Calculations on CO2 in Pa-3 (-1.5% uniaxial strain along [110]) with r²SCAN+rVV10 yield a harmonic average of the effective mass of holes over crystal directions of 5.122 m0.
Calculations on Al2BaO7Sc2 in P63/m, hexagonal (at a pressure of 4.5 GPa) with MACE-MPA-0 (machine-learned potential) yield an arithmetic mean of the Voigt and Reuss shear moduli of 63.96 GPa, a Hill-averaged Young's modulus of 167.0 GPa, an elastic stiffness constant C11 of 233.7 GPa, an elastic stiffness constant C12 of 115.0 GPa, an elastic stiffness constant C13 of 85.39 GPa and an elastic stiffness constant C33 of 250.7 GPa.
With DFT-r2SCAN, we obtain for Al5As2GaP4 in Cm, monoclinic (+2% biaxial strain parallel to (001), zero out-of-plane strain) a harmonic average of the effective mass of holes over crystal directions of 0.358 m0, a ΔE vs. the undeformed cell of 10.16 meV atom⁻¹ and an average of the two in-plane principal stresses (tension taken as positive) of 3.713 GPa.
Calculations on PdTe4Ti in Cm, monoclinic with rev-vdW-DF2 yield a formation energy per atom of -0.48 eV/atom.
With PET-OMAD-S (machine-learned potential), we obtain for A15-type GeV3 (+0.5% axial strain in the [110] direction) a mean atomic volume of 13.0 Å3/atom. Experimentally, unstrained GeV3 (Pm-3n) has a volume of 13.69 Å³/atom (diffraction).
With DFT-r2SCAN, we obtain for Al12Mn in Im-3, cubic (-1.5% biaxial strain parallel to (001)) a crystal density of 3.166 g cm⁻³, an average nearest-neighbor distance of 2.623 Å, a smallest first-neighbour distance of manganese of 2.615 Å, a longest Mn bond length in the first coordination shell of 2.639 Å and a strain component in the direction normal to (001) of 0.793 %.
Calculations on CaIrO3-type GeMgO3 (at a pressure of 8 GPa) with DFT-HSE06 yield a calculated E_g^dir of 5.256 eV. Experimentally, GeMgO3 (Pbca) at ambient pressure has an optical gap of 5.68 eV (polycrystal, 295 K, diffuse reflectance).
Calculations on BaZnSb2 in P4/nmm (+2.4% biaxial strain in the (001) plane) with DFT-HSE06 (remark: doubtful) yield a D(E) averaged from about 0.2 eV below to about 0.2 eV above E_F of 0.116 states/eV per atom.